DFT results

| Formula | Space group | Case | Functional | Result | experimental value |
|---|---|---|---|---|---|
| KCuF4 | C2/m | - | DFT-HSE06 | formation energy -2.03 eV/atom | - |
| NaLi2AsO4 | Pmn21 | - | DFT-r2SCAN | net magnetic moment 0.00 μB/atom | - |
| η-carbide-type Mo3Fe3N | - | - | DFT-r2SCAN | net magnetic moment 1.21 μB/atom | - |
| Rb2PtBr5 | P4/mmm | - | r2SCAN+rVV10 | net magnetic moment 0.00 μB/atom | - |
| Cr2F7 | Imma | - | r2SCAN+U | net magnetic moment 0.22 μB/atom | - |
| TlCdO2Cl | C2/m | - | DD-RSH-CAM with spin-orbit coupling | computed band gap 2.78 eV | - |
| LiMn2N2 | R-3m | - | DFT-r2SCAN | formation energy -0.56 eV/atom | - |
| TlSrI3 | Pnma | - | r2SCAN+rVV10 | formation energy -1.46 eV/atom | - |
| LiCN | P63mc | - | DFT-r2SCAN | volume 15.4 Å³/atom | LiCN (Pnma): volume 17.69 Å³/atom (diffraction) |
| Na2CdSnS4 | I-4 | - | DFT-r2SCAN | density 3.15 g/cm³; energy above competing phases 27 meV/atom; cohesive energy 3.24 eV/atom | - |
| ordered In0.5Al0.5P | P1 | - | r2SCANh | formation energy -0.57 eV/atom | - |
| Sr4MnO5 | Pmmm | double counting: following, kelvin: 600 | PBEsol+DMFT at 600 K | magnetic ions' share of the states at the poorer edge of the gap by DMFT, taken as 0 if there is no gap or a wide band sets it 0.0 % | - |
| YCdGe | P-62m | - | DFT-PBE | volume 22.6 Å³/atom | - |
| TmLuF6 | P-6 | - | DFT-r2SCAN | formation energy -4.45 eV/atom | - |
| BaCuScS3 | Cmcm | - | DFT-HSE06 | computed least direct gap 2.00 eV | band gap 2.06 eV (powder, diffuse reflection spectroscopy) |
| Mg5Po3Te2 | Cmc21 | - | r2SCAN+rVV10 | formation energy -0.85 eV/atom | - |
| Na3CuTe2 | Ibam | - | DFT-r2SCAN | net magnetic moment 0.00 μB/atom | - |
| Ba2CoO3 | C2/c | - | r2SCAN+U | density 5.57 g/cm³ | - |
| Rb2O | R-3m | - | r2SCAN+rVV10 | density 3.82 g/cm³; energy above competing phases 48 meV/atom; cohesive energy 2.56 eV/atom | Rb2O (Fm-3m): cohesive energy 2.58 eV per atom (heats of formation); Rb2O (cubic, Fm-3m): density 4 g/cm³ (298 K) |
| LiRhSnO4 | Imma | - | DFT-r2SCAN | formation energy -1.63 eV/atom | - |
| Nb2Br7Cl | Cc | - | r2SCAN+D4 | computed band gap 0.59 eV | - |
| K2Ti5O8N2 | Cm | - | r2SCAN+rVV10 | density 3.81 g/cm³; energy above competing phases 27 meV/atom; cohesive energy 6.28 eV/atom | - |
| Mn2F5 | P-1 | element: Li | r2SCAN+U | mean binding energy of Li in the voids 3.67 eV per atom; mean voltage on filling with Li 3.67 V; swelling on filling with Li 11.9 %; Li atoms taken up per formula unit 1; energy above rivals once filled with Li 52 meV per atom | - |
| α-V2O5 | - | - | DFT-r2SCAN | net magnetic moment 0.00 μB/atom | - |